First-principles data

compound; space group; system; lab value; method; remark; result
cubic Pd2CuSb; #225; -; -; GGA-PBE; -; net magnetic moment 0.00 μB/atom
orthorhombic K2PdO2; #71; -; -; HSE; -; calculated least direct gap 3.55 eV
monoclinic Cu2SiSe3; #5; -; -; r2SCAN+rVV10; -; calculated band gap 0.59 eV
C15 YIr2; -; -; formation enthalpy = -178.2 kJ/mol (powder, direct synthesis calorimetry at 1473 K); GGA-PBE; -; formation energy -0.80 eV/atom
(110)-oriented cubic Ce2NiCu surface; #225; -; -; r²SCAN; -; surface energy 0.65 J/m2
B-doped diamond (C) with a dopant concentration of 10^18.82 cm⁻³, annealed at 700 °C after growth at 1700 °C and a hydrogen pressure of 10^−1 bar; -; -; -; r2SCAN; hydrogen from H2 or its compound with the anion, whichever gives it the lower chemical potential; "log10 of the holes per cm³ 17.59; supersaturation -1.19 eV"
CuInSe2:Zn ([Zn] = 10^18 cm⁻³, growth temperature 600 °C, anion share 0.9, Cu share 0.8); -; -; -; r2SCAN; -; "log10 of the holes per cm³ 20.98; acceptor level 0.0386 eV; supersaturation -0.572 eV"
monoclinic Y4N2Te3; #12; -; -; r²SCAN; -; formation energy -1.78 eV/atom
orthorhombic NaVO2(OH)2; #43; -; -; DD-r2SCANH; -; calculated band gap 7.35 eV
(112)-oriented monoclinic PdAu5Cd surface; #8; -; -; learned potential, on a structure that it relaxed and DFT didn't; -; adsorption energy of CO by a learned potential, on a structure that it relaxed and DFT didn't -1.03 eV
orthorhombic ordered Mg0.5Zn0.5Se; #33; Na_Mg; -; the study of a defect (r2SCAN+rVV10, against HSE06's band edges, with one trapped carrier's self-interaction removed); -; defect's formation energy in mid-gap, under the growth that favours it 0.29 eV
(001)-oriented tetragonal CaNb4 surface; #129; -; -; GGA-PBE; -; work function 2.66 eV
MoTe2, doped with 10^18.4 cm⁻³ Sb, grown at 650 °C with anion share 0.3; -; -; -; HSE06 defect energies with mass action; in holes, at the solubility limit; log10 of the doping limit per cm³ 17.84
kravtsovite (PdAg2S); -; -; -; r²SCAN; -; "density 8.47 g/cm³; energy above competing phases 38 meV/atom; cohesive energy 3.39 eV/atom; states at Fermi level 0.10 per eV per atom"
MgGa2GeO6; R3; -; -; r2SCAN+rVV10; -; calculated band gap 3.65 eV
rhombohedral Ca3H2S2; #166; -; -; r²SCAN; -; net magnetic moment 0.00 μB/atom